[MS-PBEl] tetragonal Au-Sn compound Au₂Sn (I4/mcm, No. 140): calculated band-gap energy = 0.00 eV
[hybrid DFT (HSE06)] monoclinic GaNaSe₂S (Cm, No. 8): formation energy per atom = -0.53 eV/atom
[RS-DDH] Zn2PBr (I-42d), -1.5% uniaxial strain along [001]: calculated smallest direct gap = 3.046 eV
[DFT (r2SCAN)] cubic KCsGeCl₆ (F-43m, No. 216) (remark: without LO-TO splitting): maximum zone-center phonon frequency (no LO-TO splitting) = 305 cm-1
[TPSSh] AlBAs2 (P-4m2), +0.8% uniaxial strain along [001]: calculated band-gap energy = 1.23 eV
[DFT (PBEsol)] BaB2HfO6 (R-3): formation energy per atom = -3.02 eV/atom
[rev-vdW-DF2] tetragonal niobium selenide Nb₂Se (P4/nmm, No. 129) (remark: without LO-TO splitting): maximum zone-center phonon frequency (no LO-TO splitting) = 256 cm-1
[DFT (r2SCAN)] corundum-type V₂O₃ (R-3c, No. 167): calculated density = 4.976 g/cm3, average nearest-neighbour interatomic distance = 1.970 Å, unit-cell parameter a = 4.973 Å, unit-cell edge length c = 14.01 Å, average distance between V and its 6 nearest neighbours = 2.018 Å; vs expt.: density = 4.87 g/cm³ (corundum, given as specific gravity), a = 4.954 Å (corundum, X-ray diffraction)
[rVV10] tetragonal Ti₃Si₃Mo₂Ru₄ (I4/mmm, No. 139): near-Fermi-level density of states (DOS, window half-width ≈ 0.4 eV) = 0.541 states/eV per atom
[DFT (PBEsol)] rhombohedral TeSeO₆ (R-3, No. 148), +2.4% uniaxial strain along [0001], other dimensions held (remark: doubtful): average ε∞ = 6.710, mean long-wavelength refractive index = 2.590
[HISS] trigonal manganese bismuth oxide MnBi₂O₆ (P-31m, No. 162) (remark: not the ground state): maximum atom-resolved spin moment = 4.552 μB
[DFT (PBEsol)] monoclinic yttrium scandium carbide YScC (P2/m, No. 10), +0.8% uniaxial strain along [010]: lowest zone-centre optic mode frequency (negative when imaginary) = 129.0 cm-1